tetragonal Bi2Pd [I4/mmm] | LDA | volume per atom 23.5 Å^3/atom; vs lab value: volume = 24.46 Å³/atom (diffraction)
monoclinic Sc2InGaO6 [Cm] | SCAN (remark: doubtful) | harmonic mean of the directional hole effective masses 1.472 m₀
hexagonal Pt6TiSi2 [P-6], P = 9 GPa | MACE-MPA-0 (machine-learned potential) | volume per atom 14.6 Å^3/atom
tetragonal K2CdF2Br2 [P4/mmm] | SevenNet-l3i5+D3(BJ) (machine-learned potential) | E_form -2.11 eV per atom